First-principles data

Formula & Space group & System & Theory & Remark & Result & measured \\
\hline
intermetallic La11Ni4In9 & Cmmm & - & PBE & - & maximum site-projected spin moment 0.000 μ_B & - \\
chromium sulfur bromide & - & two-dimensional crystal, -2.4% uniaxial strain in its plane, at right angles to a shortest lattice vector & PBE & - & maximum site-projected spin moment 2.909 μ_B; elastic strain energy 5.783 meV/atom; σ2D (uniaxial, tensile positive) -2.769 N/m & - \\
Fe2BaP2O8 & P-1 & +1.6% uniaxial strain along [010] & PBE & - & maximum site-projected spin moment 3.578 μ_B; elastic strain energy 0.084 meV/atom; uniaxial stress (+ tensile, − compressive) -0.542 GPa & unstrained Fe2BaP2O8 (R-3): ordered moment 5 μB (for Fe, powder neutron diffraction) \\
pyrophanite (MnTiO3) & R-3 & - & HSEsol & not the ground state & maximum site-projected spin moment 4.524 μ_B & ordered moment 4.55 μB (powder, for Mn, 4.2 K, neutron diffraction) \\
strontium nickel molybdate & I4/m & - & LDA+U & - & maximum site-projected spin moment 1.772 μ_B & ordered moment 1.88 μB (for Ni, 20 K, neutron powder diffraction) \\
chromium(III) tantalate & Cmmm & -3% biaxial strain in the (001) plane & PBE & - & maximum site-projected spin moment 2.770 μ_B; elastic strain energy 25.87 meV/atom; mean in-plane stress (negative in compression) -12.63 GPa & - \\
ZnCr2O4 & Fd-3m & +2.4% biaxial strain in the (001) plane, other dimensions held & r2SCAN & not the ground state & maximum site-projected spin moment 2.479 μ_B; elastic strain energy 15.78 meV/atom; mean in-plane stress (negative in compression) 9.678 GPa & - \\
K2VO3F & Pnma & - & PBE+U & - & maximum site-projected spin moment 0.000 μ_B & - \\
Ba2LaRuO6 (barium lanthanum ruthenium oxide) & C2/m & - & r2SCAN & - & maximum site-projected spin moment 2.099 μ_B; total energy with respect to the P-1 structure -0.01 meV/atom & ordered moment 1.96 μB (for Ru, give or take 0.1, by neutron diffraction) \\
Mg2CrMnF10 (magnesium chromium manganese fluoride) & P21/c & - & r2SCAN & - & maximum site-projected spin moment 3.750 μ_B & - \\
Ba2VO4 (barium vanadium oxide) & P21/c & - & r2SCAN & - & maximum site-projected spin moment 0.900 μ_B & - \\
rhombohedral BFO & - & +0.75% biaxial strain in the (0001) plane & PBEsol & - & maximum site-projected spin moment 3.621 μ_B; elastic strain energy 1.143 meV/atom; mean in-plane stress (negative in compression) 2.276 GPa & unstrained BiFeO3 (R3c): ordered moment 3.75 μB (for Fe) \\
La2RuAlO6 (lanthanum ruthenium aluminum oxide) & P4/mmm & at 3 GPa & r2SCAN+rVV10 & doubtful & maximum site-projected spin moment 0.751 μ_B & - \\
manganese dibromide & - & two-dimensional crystal, +1% biaxial strain in its plane & PBEsol & - & maximum site-projected spin moment 4.307 μ_B; elastic strain energy 0.979 meV/atom; average in-plane stress σ2D (+ tensile, − compressive) 0.423 N/m & - \\
intermetallic MnNi & Amm2 & +3% uniaxial strain along [010], other dimensions held & PBEsol & - & maximum site-projected spin moment 2.205 μ_B; elastic strain energy 6.503 meV/atom & - \\
Rb2Nb4V2O13 (rubidium niobium vanadium oxide) & C2/m & - & r2SCAN & - & maximum site-projected spin moment 2.390 μ_B & - \\